Calculated properties

AlB₄Zr (Pmmm), -1% (001) biaxial strain; PET-MAD-S 1.6 (machine-learned potential) (remark: without LO-TO splitting); top optical phonon: 866 cm⁻¹
rhombohedral Sb, +2.25% (0001) biaxial strain; WC (remark: without LO-TO splitting); top optical phonon: 128 cm⁻¹ [lab value: unstrained Sb (R-3m): highest zone-centre phonon = 150.8 cm⁻¹ (single crystal, 290 K, femtosecond pump-probe reflectivity)]
Cu₄ErPt (F-43m); PET-OMat-S (machine-learned potential) (remark: without LO-TO splitting); top optical phonon: 299 cm⁻¹
1T-PtSe₂, +2% (0001) biaxial strain; vdW-DF-cx (remark: without LO-TO splitting); top optical phonon: 212 cm⁻¹